DFT results

Sn3SeTe2 (No. 164), uniaxial [0001] strain of +0.5% by GGA-PBEsol (remark: without LO-TO splitting) → maximum zone-center phonon frequency (no LO-TO splitting) 142 cm-1
Cs2RhF5 (No. 123) by SevenNet-0 (machine-learned potential) (remark: without LO-TO splitting) → maximum zone-center phonon frequency (no LO-TO splitting) 492 cm-1
SrSi2-type BaSi2, (001)-plane biaxial strain: +1.5%, cell clamped out of plane by GGA-PBEsol (remark: without LO-TO splitting) → maximum zone-center phonon frequency (no LO-TO splitting) 350 cm-1 [observed: BaSi2 (orthorhombic, Pnma): highest zone-centre phonon = 486 cm⁻¹ (film, Raman microscopy)]
MgCu2Cl6 (No. 12) by rVV10 (remark: without LO-TO splitting) → maximum zone-center phonon frequency (no LO-TO splitting) 331 cm-1